Crystal, Symmetry, Case, Functional, Remark, Result, lab value
tetragonal intermetallic AgCuSn, I4mm, at a pressure of 4 GPa, r²SCAN, -, volume per atom 17.1 Å3/atom, -
monoclinic InY3Al2N6 (indium yttrium aluminum nitride), Cm, -, GGA-PBEsol, -, average electron effective mass 0.26 m0, -
cubic CuRh2O4 (copper rhodium oxide), Fd-3m, -, GGA-PBEsol, -, ΔEf -0.72 eV/atom, -
monoclinic NbPt3S6Se2, P2/m, at a pressure of 8 GPa, r2SCAN+rVV10, doubtful, electronic density of states near the Fermi level (within about 0.4 eV) 0.334 states/eV per atom, -
monoclinic Cd2P2O7, C2/m, -, GGA-PBEsol, -, hole eff. mass (directional harmonic avg.) 1.444 m0, -
trigonal Mo3ReS5Se3, P3m1, uniaxial strain ∥ [11-20]: -1.2%, rev-vdW-DF2, -, electronic density of states near the Fermi level (within about 0.4 eV) 0.235 states/eV per atom; strain energy Es 1.475 meV per atom; σ_uniaxial (tensile > 0) -2.154 GPa, -
orthorhombic PdPtGe2 (palladium platinum germanide), Pmn2_1, -, MACE-MPA-0 (machine-learned potential), -, VRH shear modulus G 42.99 GPa; Hill-averaged Young's modulus 116.1 GPa, -
monoclinic KLiMn3O6 (potassium lithium manganese oxide), C2, -, GGA-PBEsol, "doubtful: the run may have ended in a false, metastable or unconverged electronic or spin state", shortest O–neighbor distance in the first coordination shell 1.878 angstrom; longest O–X distance (X = first-shell neighbor) 2.101 angstrom, -
FeSb3 skutterudite, -, -, GGA-PBE, -, net magnetic moment μ 0.25 μB/atom, -
rhombohedral BaTiO3, R3m, -, LDA, -, calculated band gap Eg 2.53 eV, "BaTiO3 (tetragonal, P4mm): band gap 3.3 eV"
trigonal ordered ZnS0.5Se0.5, P3m1, -, GW (G0W0 from PBEsol), -, calculated band gap Eg 2.62 eV, -
rhombohedral InS (indium sulfide), R3m, -, HSE06@PBE, -, calculated band gap Eg 1.34 eV, "InS (β, orthorhombic, Pnnm): band gap 2.07 eV (indirect)"
tetragonal Sr3SnTi2O9 (strontium tin titanium oxide), P4/mmm, -, SevenNet-l3i5 (machine-learned potential), without LO-TO splitting, ω_max(Γ) 761 1/cm, -
trigonal SnSi2Ge3, P3m1, +1% biaxial strain parallel to (0001), PET-OMAD-S (machine-learned potential), -, strain energy Es 1.896 meV per atom; average of the two in-plane principal stresses (tension taken as positive) 1.281 GPa, -
rhombohedral ordered NaCl0.5I0.5, R-3m, -, LDA, -, density 3.403 g/cm3; mean distance to the closest neighbouring atom 2.882 angstrom; lattice parameter along the a axis 4.163 angstrom; unit-cell edge length c 20.32 angstrom; average of the 6 shortest interatomic distances from the Na site 2.946 angstrom, -
orthorhombic Ge5Si, Imm2, -, GGA-PBE, -, calculated band gap Eg 0.34 eV, -
tetragonal intermetallic BaHfZn2, P4/mmm, uniaxial strain ∥ [110]: -1%, SevenNet-l3i5 (machine-learned potential), doubtful: it relaxed to a cell whose proportions differ from the given one's by over 8%, strain energy Es 0.647 meV per atom; σ_uniaxial (tensile > 0) -0.842 GPa, -
Re2S3Se, P-6m2, -, PBE+D3(BJ), -, electronic density of states near the Fermi level (within about 0.4 eV) 0.750 states/eV per atom, -
Ga2PAs, P3m1, on the lattice of In2PAs, SevenNet-0 (machine-learned potential), without LO-TO splitting, ω_max(Γ) 277 1/cm, -
HfSnS2Se2, -, nanosheet, HSE, doubtful: the gap is so narrow that the bands may be crossed or inverted, calculated smallest direct gap 0.917 eV, -
cubic BaZrO3, -, uniaxial strain ∥ [111]: +1.2%, GGA-PBEsol, -, lowest optical phonon frequency at Γ (imaginary shown as negative) 91.12 1/cm, -
α-quartz SiO2, P3_221, -, PET-OMAD-S (machine-learned potential), -, volume per atom 12.9 Å3/atom, "volume 12.58 Å³/atom (298 K, diffraction)"
orthorhombic HfNbSi2 (hafnium niobium silicide), Cmmm, -, GGA-PBEsol, doubtful: it includes the strain energy of another functional's geometry, ΔEf -0.46 eV/atom, -
rock-salt InAs, Fm-3m, -, GGA-PBE, -, volume per atom 23.8 Å3/atom, InAs (F-43m): volume 27.79 Å³/atom (diffraction)
HfFe6Ga6, Immm, -1.5% biaxial strain in the (001) plane, PET-OMat-S (machine-learned potential), -, volume per atom 13.5 Å3/atom, -
trigonal Mg2SnSe3 (magnesium tin selenide), P-3m1, -, GGA-PBE, -, ΔEf -0.93 eV/atom, -
tetragonal Mg2PbSn2S5 (magnesium lead tin sulfide), I4/mmm, -, PET-OMat-S (machine-learned potential), -, volume per atom 23.1 Å3/atom, -
hexagonal Na2Hg2CTe, P-6m2, -, MACE-MPA-0 (machine-learned potential), without LO-TO splitting, ω_max(Γ) 166 1/cm, -
cubic Pb4C3Ge, P-43m, -, GGA-PBE, -, volume per atom 22.5 Å3/atom, -
trigonal GeSSe, P3m1, at the lattice parameters of SnSSe, PBE+D3(BJ), -, C44 8.32 GPa, -
AgBr, F-43m, -, PW91, doubtful: it includes the strain energy of another functional's geometry, energy difference ΔE vs. the rock salt (B1) structure -33.40 meV per atom, -
lanarkite (Pb2SO5), -, -, r²SCAN, -, ΔEf -1.57 eV/atom, formation enthalpy -280 kcal/mol (298 K)